We ran SevenNet-l3i5+D3(BJ) (machine-learned potential) on trigonal ZnSc2GeO6 (P-3m1) and found that its E_f is -2.26 eV atom⁻¹.
We ran GLLB-SC on rhombohedral NaCdI3 (R-3) (-1% (0001) biaxial strain) and found that its effective mass of electrons is 0.35 m_0.
When a freestanding sheet of In2Sb2STe5 is calculated with DFT-PBEsol, the E_f is -0.18 eV atom⁻¹.
When TaTiW2 (Fm-3m) is calculated with SCAN, the average DOS within approximately ±0.2 eV of the Fermi level is 1.169 states/eV per atom and the Fermi velocity averaged over the Fermi surface is 5.328 10⁵ m/s.
We ran DFT (r2SCAN) on orthorhombic Cs4Ca2Cl4IBr3 (Amm2) (uniaxial strain ∥ [010]: +1%) and found that its E(ε) − E(0) is 0.286 meV per atom and its stress along the uniaxial loading direction (positive for tension) is 0.295 GPa.
Measurements on CaCl2 (Pnnm) find a volume of 28.09 Å³/atom (diffraction). When orthorhombic CaCl2 (Pnma) is calculated with CHGNet 0.3.0+D3(BJ) (machine-learned potential) (remark: doubtful: it relaxed to a cell whose proportions differ from the given one's by over 8%), the mean atomic volume is 28.1 Å³ per atom.
When MgGaF5 (C2/c) (-3.6% biaxial strain in the (100) plane) is calculated with DFT-PBEsol, the mean atomic volume is 11.1 Å³ per atom.
When monoclinic Pb3STeSe (C2/m) (+2.4% (100) biaxial strain) is calculated with hybrid DFT (HSE06), the maximum distance from Pb to its first-shell neighbors is 3.289 Å and the strain along the (100) plane normal is -2.424 %.
When monoclinic Co3AgCu4 (Cm) is calculated with SOGGA, the average DOS within approximately ±0.2 eV of the Fermi level is 0.884 states/eV per atom, the spin polarization near EF is -59.66 % and the maximum atom-resolved spin moment is 1.674 Bohr magnetons.
When orthorhombic GeSiO4 (Fdd2) (uniaxial strain ∥ [001]: +3%) is calculated with rigid-ion Morse (force field), the mean atomic volume is 15.5 Å³ per atom.
When trigonal GaB2NP2 (P3m1) is calculated with SevenNet-0 (machine-learned potential), the bulk elastic modulus is 122 GPa.
We ran DFT (r2SCAN) on B3AlP3As (Pmm2) and found that its vt (polycrystal) is 5.688 km s⁻¹ and its elastic Debye temperature θD is 772.6 K.